Calculated properties

v2-sregTM predicts that the (110) Pd₄P surface (I4₁/a) (3.6 Å thick film) has a work function Φ of 4.76 eV. hybrid DFT (HSE06) predicts that a Mg dopant on a Si site in Hf₂Si (I4/mcm) (site fraction 1/8) has an energy of substitution of 3.76 eV. hybrid DFT (HSE06) gives a vanadium dopant on a Si site in sillimanite (Al₂SiO₅) (site fraction 1/4) (remark: doubtful) a calculated largest spacing between adjacent energy levels near the Fermi level of 3.047 eV. When undoped Al2SiO5 (Pnma) is measured, the band gap is 9.1 eV (single crystal, XPS valence edge plus core-level electron energy loss onset). DFT (r2SCAN) gives an Al dopant on a Zn site (5-fold site) in Zn₃Pt₄ScSr₂ (C222) (site fraction 1/9) an a-axis length of 5.993 Å, a b of 5.999 Å, a c lattice constant of 11.21 Å, an average nearest-neighbor distance at the 5-coordinate dopant site of 2.503 Å and a relative change in volume per atom of -0.054 %. r2SCAN+D4 predicts that K6CuSi2O8 (P-1) has a largest atomic spin magnetic moment of 0.613 μ_B. hybrid DFT (HSE06) predicts that a neutral Al-on-Nb antisite in TaNbCu3Al3 (P4mm) (32-atom cell, from the pure elements) (remark: doubtful: it includes the strain energy of another functional's geometry) has a formation energy of -0.82 eV. DFT (PBEsol) predicts that HfVAl2 (P4/mmm) has an electronic DOS in a window of about ±0.4 eV centered on the Fermi energy of 0.795 states/eV per atom. DFT (r2SCAN) predicts that a neutral Mo vacancy defect (next to 6 Se) in ordered W₀.₅Mo₀.₅S₀.₂₅Se₁.₇₅ (P3m1) (relative to the pure elements, supercell of 36 atoms) (remark: doubtful: it includes the strain energy of another functional's geometry) has a formation energy of 5.58 eV. r2SCAN+SOC predicts that a neutral Mo vacancy defect (site 1 of 3) in Mo₅WN₆ (R32) (relative to the pure elements, supercell of 48 atoms) has a formation energy of -1.37 eV. DFT (PBEsol) predicts that the (100) NiTiBaAs₂ surface (I-4m2) (12.0 Å thick film) has a magnetic moment of 0.03 μ_B/atom. HSE06+D3(BJ) gives NbW2MoS8 (P1) an electronic DOS in a window of about ±0.4 eV centered on the Fermi energy of 0.204 states/eV per atom. r2SCAN+rVV10 gives Mn substituting for Nb in A15 Nb3Ge (Pm-3n) (1 in 24) an electronic DOS in a window of about ±0.4 eV centered on the Fermi energy of 0.940 states/eV per atom, a spin polarization near the Fermi level of -9.45 %, a cell spin magnetic moment of 3.48 μ_B and a largest atomic spin magnetic moment of 3.295 μ_B.